h-ZrRuP (space group P-62m) was studied in r²SCAN, where its modulus of elasticity in shear equals 95 GPa and its Young's modulus equals 251 GPa.

Within r²SCAN, In8Al8Se7S9 (space group P-1) is found to have a mean atomic volume of 27.2 Å3/atom.

Within r²SCAN, NaGdGe38Se8S32 (space group P-1) (remark: the magnetic order is undecided) is found to have a total magnetic moment per atom of 0.09 μ_B/atom.

LaInTi2Sb2O12 (space group P312) was studied in r²SCAN, where its volumetric mass density equals 5.73 g/cm³, its decomposition energy (negative if stable) equals 25 meV/atom and its cohesive energy of the solid equals 5.58 eV per atom.

Within r²SCAN, Ta2FeCo5B2 (space group P4/mbm) is found to have a total magnetic moment per atom of 0.88 μ_B/atom.

Within r²SCAN, ZrSn3O8 (space group Pmn21) is found to have an incompressibility of 208 GPa.

Within r²SCAN, MgRhSn2 (space group C2/m) is found to have a volumetric mass density of 6.93 g/cm³, a decomposition energy (negative if stable) of -31 meV/atom, a cohesive energy of the solid of 3.85 eV per atom and a Fermi-level density of states of 0.29 per eV per atom.

Li2Pd5H3 (space group I4/mmm) was studied in r²SCAN, where its total magnetic moment per atom equals 0.00 μ_B/atom.

Within HSE06+D3, K2AlAsS (space group Pbam) is found to have a calculated band gap of 2.64 eV.

Nb2WRe5N12 (space group Amm2) (rich: N) was studied in GGA-PBEsol, where its γ (most stable face and termination, N-rich limit) equals 0.62 J/m2 and its N-rich-limit work function ϕ of the energetically favoured termination of the easiest-to-form face equals 7.26 eV.

AcVO4 (space group Cmcm) (without spin polarization) was studied in r²SCAN, where its mean atomic volume equals 16.2 Å3/atom.

Within r²SCAN, MgRh3Ge2 (space group Pnma) is found to have a volumetric mass density of 8.83 g/cm³, a decomposition energy (negative if stable) of 34 meV/atom, a cohesive energy of the solid of 4.88 eV per atom and a Fermi-level density of states of 0.34 per eV per atom.

Within r²SCAN, a (100)-oriented V5W3Re10Al2 surface (space group I4/mmm) is found to have a work function φ of 4.94 eV.

Within HSE, Ag3TaSe4 (space group P-43m) is found to have a calculated Eg^dir of 2.92 eV and a calculated band gap with SOC of 2.45 eV.

Within r2SCAN, against HSE06's band edges, interstitial Cu in Sc2MoO6 (space group P42/mnm) is found to have a donor level below the CBM of 0.59 eV and a distance of the deepest charge transition level from the closer band edge of 0.87 eV.

TaNb8C3P5SBr (space group R3m) was studied in r2SCAN+D4, where its area-normalized exfoliation energy equals 22.7 meV Å⁻² and its exfoliation energy without dispersion correction equals 7.7 meV Å⁻².

Within r²SCAN, InAlP2 (space group Pmn21) is found to have an incompressibility of 78 GPa.

Ti8CdB14Sb (space group P-3m1) was studied in r²SCAN, where its mean atomic volume equals 10.2 Å3/atom.

Within r²SCAN, RbV16S4 (space group Cmmm) (remark: the magnetic order is undecided) is found to have a maximum on-site magnetic moment of 0.81 μ_B, a saturation magnetization of 0.02 T and a magnitude of the spin polarization at the Fermi level of 19 %.

Within r2SCAN+U, NaCa3CeV3O13 (space group P-1) is found to have an enthalpy of formation of -2.98 eV per atom.

Within r2SCAN+U, K2V(PO4)2 (space group P-3) is found to have a modulus of elasticity in shear of 26 GPa and a Young's modulus of 68 GPa.

Sr2FeTiO6 (space group I4/m) was studied in r²SCAN, where its incompressibility equals 164 GPa.

Within r²SCAN, a (001)-oriented ZnGaAlO4 surface (space group Imma) is found to have a γ_surf of 1.44 J/m2.

Na6MgScAl3SnO12 (space group C2) was studied in r²SCAN, where its incompressibility equals 129 GPa.

Within r²SCAN, TaW3C4 (space group P-6m2) is found to have a mean atomic volume of 10.7 Å3/atom.

Within r²SCAN, Zr6PtCd (space group F4132) is found to have a total magnetic moment per atom of 0.00 μ_B/atom.

Within r²SCAN, the neutral Mg vacancy (VMg) in Mg2Ni3Pt (space group R-3m) is found to have a change in total cell magnetization due to one vacancy of 0.24 μ_B.

The (010) surface of CdZn2Se3 (space group Cc) was studied in r2SCAN+rVV10, where its ionization potential equals 5.93 eV.

spinel FeV2O4 was studied in r2SCAN+U, where its maximum on-site magnetic moment equals 3.32 μ_B and its saturation magnetization equals 0.00 T. Experimentally, it has a saturation moment per atom of 0.151 μB (spinel).

Ca4SnSe5 (space group I4/m) was studied in HSE, where its calculated Eg^dir equals 1.94 eV and its calculated band gap with SOC equals 1.85 eV. Experimentally, Sn0.2Ca0.8Se (alloy, Fm-3m) has a band gap of 2.0 eV (film).

Within r2SCAN+rVV10, LaVO4 (space group I41/a) is found to have an enthalpy of formation of -3.31 eV per atom.

NaSr4SiS4 (space group Pban) was studied in r²SCAN, where its enthalpy of formation equals -1.96 eV per atom.